DFT results

Task: estimate the r2SCAN result for Ni3Th2Si2 in Cmcm, orthorhombic.
Answer: V/N 18 A^3/atom

Task: estimate the r2SCAN result for ZnAg2SiO4 in Pc, monoclinic.
Answer: V/N 13 A^3/atom
Measurements on it find a volume of 12.98 Å³/atom (diffraction).

Q: What does r2SCAN+rVV10 give for Cu3CdO6H6Cl2 in R-3m, rhombohedral?
A: The V/N is 11 A^3/atom.

Task: estimate the r2SCAN result for InUNS2 in P4/nmm (remark: the magnetic order is undecided).
Answer: magnetization M 0.3 Bohr magnetons per atom